DFT results

MACE-MPA-0 (machine-learned potential) run on KMgHBr2 (Pmmm) (remark: without LO-TO splitting) finished: highest-frequency Γ mode without LO–TO splitting = 1163 cm^-1
RPBE run on CuPt-ordered Ga2PAs (R3m, no. 160) (remark: without LO-TO splitting) finished: highest-frequency Γ mode without LO–TO splitting = 336 cm^-1
optB88-vdW run on HfZrN2 (P4/mmm) (remark: without LO-TO splitting) finished: highest-frequency Γ mode without LO–TO splitting = 508 cm^-1
r2SCAN run on AuBr, sheet, -1% biaxial strain in its plane (remark: without LO-TO splitting) finished: highest-frequency Γ mode without LO–TO splitting = 240 cm^-1
PET-MAD-S 1.6 (machine-learned potential) run on Cd1 Hg3 S6 Zn2 (P3m1, no. 156) (remark: without LO-TO splitting) finished: highest-frequency Γ mode without LO–TO splitting = 328 cm^-1
rigid-ion Morse (force field) run on Ba1 O6 Sc2 Zr1 (I-42m, no. 121) (remark: without LO-TO splitting) finished: highest-frequency Γ mode without LO–TO splitting = 842 cm^-1
PET-OMat-S (machine-learned potential) run on Co4 Hf1 Si4 Zr1 (Cmmm, no. 65) (remark: without LO-TO splitting) finished: highest-frequency Γ mode without LO–TO splitting = 498 cm^-1
PBEsol run on half-Heusler MgCuBi, ε_biax = +1.5% in the (110) plane (remark: without LO-TO splitting) finished: highest-frequency Γ mode without LO–TO splitting = 195 cm^-1
GFN1-xTB (tight binding) run on InGaAlP3 (Imm2) (remark: without LO-TO splitting) finished: highest-frequency Γ mode without LO–TO splitting = 379 cm^-1
LDA run on LiCoSc2 (Fm-3m), on the lattice of LiRhSc2 (remark: doubtful: differences from other cells or methods may come from unequal k-meshes, smearings or other settings; without LO-TO splitting) finished: highest-frequency Γ mode without LO–TO splitting = 399 cm^-1
PBEsol run on α-elemental boron (R-3m, no. 166) (remark: without LO-TO splitting) finished: highest-frequency Γ mode without LO–TO splitting = 1183 cm^-1
SevenNet-l3i5 (machine-learned potential) run on Co3 Ge1 Na3 O8 (P2/m, no. 10) (remark: without LO-TO splitting) finished: highest-frequency Γ mode without LO–TO splitting = 645 cm^-1
SevenNet-0 (machine-learned potential) run on Al1 As1 In2 Sb2 (Imm2, no. 44), ε_biax = -3% in the (001) plane (remark: without LO-TO splitting) finished: highest-frequency Γ mode without LO–TO splitting = 307 cm^-1
SevenNet-l3i5 (machine-learned potential) run on Gd2MnFeSi2 (P-4m2) (remark: without LO-TO splitting) finished: highest-frequency Γ mode without LO–TO splitting = 364 cm^-1
MACE-MPA-0 (machine-learned potential) run on Al2 Co1 (P-3m1, no. 164) (remark: without LO-TO splitting) finished: highest-frequency Γ mode without LO–TO splitting = 300 cm^-1
PBE run on Ge1 Si3 (P-4m2, no. 115) (remark: without LO-TO splitting) finished: highest-frequency Γ mode without LO–TO splitting = 478 cm^-1; vs measured: Si0.75Ge0.25 (diamond-type random alloy, Fd-3m): highest zone-centre phonon = 502 cm⁻¹ (film, 300 K, Raman scattering)
PET-MAD-S 1.6 (machine-learned potential) run on Ge6 Si5 Sn1 (P3m1, no. 156) (remark: without LO-TO splitting) finished: highest-frequency Γ mode without LO–TO splitting = 407 cm^-1
PET-OMat-S (machine-learned potential) run on As2 Co2 Ir1 Ni1 (P-62m, no. 189) (remark: without LO-TO splitting) finished: highest-frequency Γ mode without LO–TO splitting = 295 cm^-1
SevenNet-l3i5 (machine-learned potential) run on In2GaAs3 (Imm2), +2% biaxial strain in the (001) plane (remark: without LO-TO splitting) finished: highest-frequency Γ mode without LO–TO splitting = 217 cm^-1
MACE-MPA-0 (machine-learned potential) run on Hf1 Ir1 P1 Zr1 (Pm, no. 6) (remark: without LO-TO splitting) finished: highest-frequency Γ mode without LO–TO splitting = 278 cm^-1
PBEsol run on CdZn3S3Se (P3m1), +4.5% biaxial strain in the (0001) plane, other dimensions held (remark: without LO-TO splitting) finished: highest-frequency Γ mode without LO–TO splitting = 308 cm^-1
r2SCAN run on Al1 In2 P2 Sb1 (I-4m2, no. 119) (remark: without LO-TO splitting) finished: highest-frequency Γ mode without LO–TO splitting = 379 cm^-1
PBEsol run on WSiC2 (P3m1) (remark: without LO-TO splitting) finished: highest-frequency Γ mode without LO–TO splitting = 780 cm^-1
PET-OMAD-S (machine-learned potential) run on Li2SnMoO6 (R-3), -4.5% biaxial strain in the (0001) plane, other dimensions held (remark: without LO-TO splitting) finished: highest-frequency Γ mode without LO–TO splitting = 883 cm^-1